## In2Al2P3As in Pmm2
DFT (PBEsol) results
calculated density: 4.010 g cm⁻³
mean NN distance: 2.431 Å
a-axis lattice constant: 4.036 Å
b-axis length: 8.101 Å
lattice constant c: 5.718 Å
mean bond length between the Al site and its 4 nearest neighbours: 2.407 Å

## CrB-type CuZr
DFT (PBEsol) results
calculated density: 7.599 g cm⁻³
mean NN distance: 2.615 Å
a-axis lattice constant: 3.191 Å
b-axis length: 10.39 Å
lattice constant c: 4.080 Å
shortest Cu nearest-neighbor distance: 2.506 Å
observed: CuZr (amorphous, metallic glass): density = 7.33 g/cm³

## beta-PbO₂ in P4₂/mnm
DFT (PBEsol) results
calculated density: 9.306 g cm⁻³
mean NN distance: 2.174 Å
a-axis lattice constant: 4.999 Å
lattice constant c: 3.416 Å
mean bond length between the Pb site and its 6 nearest neighbours: 2.181 Å
observed: density = 9.4 g/cm³ (298 K), a = 4.958, c = 3.388 Å (powder)

## SnZnSe₂ in I4/mcm
DFT-LDA results
calculated density: 6.902 g cm⁻³
mean NN distance: 2.866 Å
a-axis lattice constant: 6.920 Å
lattice constant c: 6.873 Å
mean bond length between the Se site and its 14 nearest neighbours: 3.198 Å

## Heusler TiCo₂Mn in Fm3̄m
DFT (PBE) results
calculated density: 7.362 g cm⁻³
mean NN distance: 2.528 Å
a-axis lattice constant: 5.839 Å
mean bond length between the Mn site and its 8 nearest neighbours: 2.528 Å

## LaZnSb2 in P4/nmm
DFT (PBEsol) results
calculated density: 7.392 g cm⁻³
mean NN distance: 3.003 Å
a-axis lattice constant: 4.502 Å
lattice constant c: 9.928 Å
mean bond length between the Zn site and its 8 nearest neighbours: 2.975 Å

## MnAlSn in P4/nmm
DFT (PBEsol) results
calculated density: 6.597 g cm⁻³
mean NN distance: 2.619 Å
a-axis lattice constant: 4.060 Å
lattice constant c: 6.127 Å
mean bond length between the Sn site and its 9 nearest neighbours: 2.799 Å

## TaPbS₂ in P6₃/mmc
DFT-LDA results
calculated density: 9.043 g cm⁻³
mean NN distance: 2.552 Å
a-axis lattice constant: 3.299 Å
lattice constant c: 17.62 Å
mean bond length between the Ta site and its 6 nearest neighbours: 2.446 Å
observed: a = 3.32 Å (hexagonal)

## Ti₂NbMoS₈ in P3m1
PBE+D3(BJ) results
calculated density: 4.137 g cm⁻³
mean NN distance: 2.427 Å
a-axis lattice constant: 3.261 Å
lattice constant c: 23.58 Å
mean bond length between the Nb site and its 6 nearest neighbours: 2.456 Å

## Ge₂Sc₂Te₅ in P3̄m1, P-3m1 order with 0% unlike pairs
rev-vdW-DF2 results
calculated density: 5.843 g cm⁻³
mean NN distance: 2.870 Å
a-axis lattice constant: 4.095 Å
lattice constant c: 34.17 Å

## Pb3Mo2O7 in I4/mmm
r2SCAN meta-GGA results
calculated density: 9.300 g cm⁻³
mean NN distance: 2.135 Å
a-axis lattice constant: 3.982 Å
lattice constant c: 20.84 Å
mean bond length between the Mo site and its 6 nearest neighbours: 1.996 Å

## MgCrO₄ in Cmcm
DFT (PBEsol) results
calculated density: 3.212 g cm⁻³
mean NN distance: 1.713 Å
a-axis lattice constant: 5.474 Å
b-axis length: 8.330 Å
lattice constant c: 6.361 Å
mean bond length between the Mg site and its 6 nearest neighbours: 2.088 Å
observed: a = 5.497, b = 8.368, c = 6.147 Å (diffraction, on the paper's own axes)

## Ru₃HgC in Pm3̄m
DFT (PBE) results
calculated density: 12.38 g cm⁻³
mean NN distance: 2.223 Å
a-axis lattice constant: 4.105 Å
mean bond length between the Ru site and its 2 nearest neighbours: 2.053 Å

## RuMo₅N₆ in P3̄m1
DFT (PBE) results
calculated density: 9.191 g cm⁻³
mean NN distance: 2.163 Å
a-axis lattice constant: 2.863 Å
lattice constant c: 16.92 Å
mean bond length between the Ru site and its 6 nearest neighbours: 2.174 Å

## InGaAl2N4 in Ama2
DFT (PBE) results
calculated density: 5.050 g cm⁻³
mean NN distance: 1.944 Å
a-axis lattice constant: 6.515 Å
b-axis length: 6.517 Å
lattice constant c: 9.124 Å

## LiGaO₂ in P4mm
PBE+D3(BJ) results
calculated density: 3.513 g cm⁻³
mean NN distance: 1.895 Å
a-axis lattice constant: 3.782 Å
lattice constant c: 3.592 Å
mean bond length between the Li site and its 4 nearest neighbours: 1.900 Å
observed: LiGaO2 (phase not stated): density = 4187 kg/m³ (single crystal, orthorhombic 2mm)

## Zr₂P₂S in P6₃/mmc
DFT (PBEsol) results
calculated density: 4.525 g cm⁻³
mean NN distance: 2.622 Å
a-axis lattice constant: 4.338 Å
lattice constant c: 12.45 Å
mean bond length between the P site and its 4 nearest neighbours: 2.531 Å

## AuCuI₂ in P3m1
DFT (PBE) results
calculated density: 6.715 g cm⁻³
mean NN distance: 2.682 Å
a-axis lattice constant: 4.447 Å
lattice constant c: 7.428 Å
mean first-shell distance ⟨R⟩ for the I site: 2.696 Å

## AlB2-type TaB2 in P6/mmm
DFT (PBE) results
calculated density: 12.18 g cm⁻³
mean NN distance: 2.006 Å
a-axis lattice constant: 3.097 Å
lattice constant c: 3.326 Å
mean bond length between the Ta site and its 12 nearest neighbours: 2.442 Å
observed: density = 12.6 g/cm³ (298 K), a = 3.098, c = 3.227 Å

## brookite TiO₂
DFT (PBE) results
calculated density: 4.013 g cm⁻³
mean NN distance: 1.891 Å
a-axis lattice constant: 5.180 Å
b-axis length: 9.270 Å
lattice constant c: 5.507 Å
shortest Ti nearest-neighbor distance: 1.870 Å
observed: density = 4170 kg/m³ (brookite), a = 5.145, b = 9.184, c = 5.447 Å (diffraction, on the paper's own axes)

## Sc3InN4 in Pm-3m
DFT (PBE) results
calculated density: 5.313 g cm⁻³
mean NN distance: 2.286 Å
a-axis lattice constant: 4.572 Å
mean bond length between the In site and its 6 nearest neighbours: 2.286 Å

## AlSb in F-43m, +0.8% biaxial strain in the (001) plane
DFT (PBEsol) results
calculated density: 4.195 g cm⁻³
mean NN distance: 2.674 Å
shortest Al nearest-neighbour distance: 2.674 Å
longest Al–X distance (X = first-shell neighbor): 2.674 Å
εzz (z normal to the (001) plane): -0.805 %
observed: unstrained AlSb (F-43m): density = 4.26 g/cm³ (300 K)

## Ba₂TiNbO₆ in Fm3̄m
DFT (PBEsol) results
calculated density: 6.466 g cm⁻³
mean NN distance: 2.181 Å
a-axis lattice constant: 8.069 Å
mean bond length between the Nb site and its 6 nearest neighbours: 2.023 Å

## Cd₃Hg₃SSe₅ in P3m1
DFT (PBE) results
calculated density: 6.387 g cm⁻³
mean NN distance: 2.668 Å
a-axis lattice constant: 4.373 Å
lattice constant c: 21.45 Å
mean bond length between the Hg site and its 4 nearest neighbours: 2.690 Å

## InGaAs₂ in P3m1
DFT (PBEsol) results
calculated density: 5.457 g cm⁻³
mean NN distance: 2.503 Å
a-axis lattice constant: 4.142 Å
lattice constant c: 6.849 Å
mean bond length between the As site and its 4 nearest neighbours: 2.549 Å

## GeS2 in P6222
DFT (PBEsol) results
calculated density: 2.636 g cm⁻³
mean NN distance: 2.238 Å
a-axis lattice constant: 6.503 Å
lattice constant c: 7.056 Å
mean bond length between the Ge site and its 4 nearest neighbours: 2.238 Å
observed: GeS2 (orthorhombic, Fdd2): density = 2.94 g/cm³ (single crystal)

## AgH₂N in P4₂/ncm
PBE+D3(BJ) results
calculated density: 5.714 g cm⁻³
mean NN distance: 1.398 Å
a-axis lattice constant: 4.001 Å
lattice constant c: 8.995 Å
mean bond length between the Ag site and its 8 nearest neighbours: 2.556 Å

## GeS in F4̄3m
rVV10 results
calculated density: 3.046 g cm⁻³
mean NN distance: 2.646 Å
a-axis lattice constant: 6.111 Å
shortest Ge nearest-neighbor distance: 2.646 Å
observed: GeS (amorphous): density = 3.31 g/cm³ (freshly precipitated powder)

## Sn₃P₄ in P6₃/m
DFT (PBE) results
calculated density: 3.767 g cm⁻³
mean NN distance: 2.545 Å
a-axis lattice constant: 10.88 Å
lattice constant c: 4.129 Å
mean bond length between the P site and its 3 nearest neighbours: 2.561 Å

## InTe in P-6m2
PBE+D3(BJ) results
calculated density: 5.722 g cm⁻³
mean NN distance: 2.824 Å
a-axis lattice constant: 4.323 Å
lattice constant c: 17.39 Å
mean bond length between the Te site and its 3 nearest neighbours: 2.860 Å
observed: InTe (tetragonal, I4/mcm): density = 6.29 g/cm³

## Pb₂SSe in Pmmn, at 1.5 GPa
rVV10 results
calculated density: 7.751 g cm⁻³
mean NN distance: 2.996 Å
shortest Pb nearest-neighbor distance: 2.969 Å

## hcp Nb in P63/mmc
DFT (PBE) results
calculated density: 8.296 g cm⁻³
mean NN distance: 2.863 Å
a-axis lattice constant: 2.863 Å
lattice constant c: 5.241 Å
mean bond length between the Nb site and its 12 nearest neighbours: 2.980 Å
observed: Nb (Im-3m): density = 8.55 g/cm³ (annealed sheet)